Computed values

Formula	Space group	Case	Method	V/N [Å^3/atom]	expt.
InGeTe3	R-3	-	HSE06+D3	32	-
cubic BaSi2	P4332	-	DFT (PBEsol)	25	BaSi2 (P-3m1): volume 25.20 Å³/atom (diffraction)
trigonal Mg2TaO3	P-3m1	-	DFT (PBEsol)	10	-
SiSn	Cm	-	PET-OMat-S (machine-learned potential)	30	-
rhombohedral Mg4Zn3O7	R-3m	R-3m ordered phase, 43% dissimilar pairs	DFT (r2SCAN)	9	-
monoclinic Ni4PdAgIn6	P2/m	-	PET-OMat-S (machine-learned potential)	19	-
hexagonal HfPdBi	P-62m	-	LAK	22	-
monoclinic Ba5N2SeS	Cm	-	DFT (r2SCAN)	31	-
rhombohedral V3Mo3Sn2	R-3	-	DFT (PBEsol)	15	-
rhombohedral BaAl2GeO6	R-3	-	hybrid DFT (HSE06)	13	-
Li9BiSb2	Immm	+1.5% biaxial strain in the (001) plane	DFT (PBEsol)	18	-
HgCd4Se2Te3	R3m	-	DFT (PBEsol)	32	-